Y2MgGeO6 in R-3 was studied in hybrid DFT (HSE06), where its calculated minimum direct band gap equals 6.813 eV.
Cd2CaLi2Te4 in C2/m was studied in DFT-PBEsol, where its calculated minimum direct band gap equals 1.282 eV.
CdGa4P4Se in R3m (+1% uniaxial strain along [0001]) was studied in hybrid DFT (HSE06), where its calculated minimum direct band gap equals 2.075 eV.
Within HLE17, Pb3SeTe2 in P-3m1 is found to have a calculated minimum direct band gap of 1.258 eV.
wurtzite AlP in P63mc (+1% biaxial strain in the (0001) plane) was studied in DSH, where its calculated minimum direct band gap equals 3.155 eV. Measurements on unstrained AlP (F-43m) find a smallest direct gap of 3.62 eV.
Within OFR2, CdZn4S2Te3 in R3m (-1.6% biaxial strain in the (10-10) plane) is found to have a calculated minimum direct band gap of 0.540 eV.
Within HSE06+D3(BJ), Ga3Al3TeSe2S3 in P31m is found to have a calculated minimum direct band gap of 2.222 eV.
Within hybrid DFT (HSE06), Pd2La2O5 in P42/m (+3% shear strain between [001] and [110]) is found to have a calculated minimum direct band gap of 2.966 eV.
Within WC, zincblende BP in F-43m (-1% uniaxial strain along [110]) is found to have a calculated minimum direct band gap of 3.246 eV. As measured, BP (F-43m) has a smallest direct gap of 4.25 eV (film, photo- and electroreflectance).
Cs3ClI2 in P-3m1 was studied in r2SCANh, where its calculated minimum direct band gap equals 5.006 eV.
YAgTe2 in R3m was studied in vdW-DF2, where its calculated minimum direct band gap equals 0.633 eV.
Lu3LaS8 in P1 was studied in r2SCAN+rVV10, where its calculated minimum direct band gap equals 2.311 eV.
Within DFT (LDA), RhLiSe2 in R3m is found to have a calculated minimum direct band gap of 0.841 eV.
Within hybrid DFT (HSE06), GaAlB3N5 in R3m (-0.75% biaxial strain in the (0001) plane) is found to have a calculated minimum direct band gap of 4.672 eV, a strain-induced change in total energy of 1.836 meV per atom and a mean in-plane normal stress in the tension-positive convention of -5.115 GPa.
Within HSE12, Al2Ag2SSe3 in C2 (+2.4% uniaxial strain along [100]) is found to have a calculated minimum direct band gap of 2.799 eV.
MgSiO3 post-perovskite in Cmcm (+2% uniaxial strain along [010], other dimensions held) was studied in DFT (r2SCAN), where its calculated minimum direct band gap equals 5.753 eV. When unstrained MgSiO3 (enstatite, Pbca) is measured, the band gap is 8.8 eV (300 K, normal-incidence specular reflectance).